| formula | symmetry | system | method | V/N [Å^3/atom] | measured |
|---|---|---|---|---|---|
| tetragonal perovskite BaO3Ti | - | +0.8% biaxial strain in the (100) plane | PBE+U | 13.6 | unstrained BaO3Ti (P4mm): volume 12.81 Å³/atom (298 K, diffraction) |
| FeMg3S8 | R-3 | -4.5% biaxial strain in the (11-20) plane | PET-OMat-S (machine-learned potential) | 16.4 | - |